r2SCAN+rVV10 gives YCuTe2 [#164] a cell volume per atom of 28.3 A^3/atom.

r2SCAN meta-GGA gives YAlO3 [#206] a cell volume per atom of 11.7 A^3/atom. Experiment gives YAlO3 (P63/mmc) a volume of 12.34 Å³/atom (diffraction).

r2SCAN meta-GGA gives Sr14Ni7O27 [#71] a cell volume per atom of 12.9 A^3/atom.

r2SCAN meta-GGA predicts that CsC6 [#194] has a cell volume per atom of 13.6 A^3/atom.

r2SCAN+U+rVV10 gives Cu2Si5O11 [#17] a cell volume per atom of 15.1 A^3/atom.

r2SCAN meta-GGA predicts that SiC [#61] has a cell volume per atom of 10.8 A^3/atom. When SiC (24-layer polytype, R3m) is measured, the volume is 10.37 Å³/atom (diffraction).

r2SCAN meta-GGA predicts that Fe3Pd [#123] has a cell volume per atom of 12.8 A^3/atom. As measured, Fe3Pd (Pm-3m) has a volume of 13.91 Å³/atom (diffraction).

r2SCAN+rVV10 predicts that GeN [#194] has a cell volume per atom of 13.1 A^3/atom.

r2SCAN+rVV10 gives LiZnGaSi3S3 [#26] a cell volume per atom of 19.8 A^3/atom.

r2SCAN+rVV10 predicts that SbSBr [#62] has a cell volume per atom of 26.9 A^3/atom. Experimentally, SbSBr (Pnma) has a volume of 26.75 Å³/atom (diffraction).

r2SCAN meta-GGA predicts that BeZnSn2As4 [#82] has a cell volume per atom of 23.7 A^3/atom.

r2SCANh gives Zn16Si16N31H [#1] a cell volume per atom of 10.3 A^3/atom.

r2SCAN meta-GGA gives KSc3O4 [#166] a cell volume per atom of 12.3 A^3/atom.

r2SCAN+rVV10 predicts that Ba32Ga12O [#1] has a cell volume per atom of 41.3 A^3/atom.

r2SCAN+U predicts that Ba2CoMoO6 [Fm-3m] has a cell volume per atom of 13.3 A^3/atom. When Ba2CoMoO6 (Fm-3m) is measured, the volume is 13.22 Å³/atom (diffraction).

r2SCAN meta-GGA predicts that MnFeSi2 [#225] has a cell volume per atom of 10.3 A^3/atom.